Computed values

We ran rigid-ion Morse (force field) on BaSrTi2O6 (No. 123) (+0.75% (100) biaxial strain) and found that its strain energy is 0.948 meV atom⁻¹ and its avg. in-plane stress (+ = tension) is 1.636 GPa. We ran r2SCAN+SOC on La2ScInO6 (No. 14) (remark: doubtful) and found that its electron band mass is 1.42 mₑ. We ran hybrid DFT (HSE06) on Mg2AsBr (P3m1) and found that its calculated direct gap Eg,dir is 0.280 eV. When rock-salt ZnO (Fm-3m) is calculated with DFT (PBE), the theoretical density is 6.620 g/cm3, the mean distance to the closest neighbouring atom is 2.169 Å, the lattice parameter a is 4.338 Å and the min. NN distance for Zn is 2.169 Å. Experimentally, ZnO (Fm-3m) has a density of 6.91 g/cm³ (rock salt) and a = 4.275 Å (rocksalt, high-pressure phase, X-ray diffraction). When stishovite (SiO2) (No. 136) (4 GPa) is calculated with rSCAN, the mean atomic volume is 7.7 Å3/atom. As measured, SiO2 (P42/mnm) at ambient pressure has a volume of 7.76 Å³/atom (diffraction). When 2H-SiGe (uniaxial [11-20] strain of -1.2%) is calculated with DFT (PBEsol), the lowest zone-center optical phonon frequency (negative if imaginary) is 69.25 cm^-1. We ran PBE+D3 on AgLiCl2 (No. 166) (uniaxial [0001] strain of +1%) (remark: without LO-TO splitting) and found that its highest optical phonon frequency at Γ is 317 cm^-1. We ran PET-OMat-S (machine-learned potential) on Zr2GeSiO8 (P-4m2) and found that its mean atomic volume is 24.9 Å3/atom. When Ti2PdZn (No. 123) (-3% (001) biaxial strain) is calculated with DFT (PBEsol), the density of states N(E) averaged over approximately EF ± 0.2 eV is 1.085 states/eV per atom, the ⟨vF⟩ is 2.382 10⁵ m/s, the strain energy is 8.695 meV atom⁻¹ and the avg. in-plane stress (+ = tension) is -2.727 GPa. We ran PBE0@PBE on HfZr3O8 (No. 111) and found that its calculated energy gap is 6.90 eV. When Ga3P2As (No. 156) (2 GPa) is calculated with DFT (PBEsol), the mean atomic volume is 20.4 Å3/atom. We ran PET-OMat-S (machine-learned potential) on Cd2CrGe2 (No. 44) (remark: without LO-TO splitting) and found that its highest optical phonon frequency at Γ is 197 cm^-1.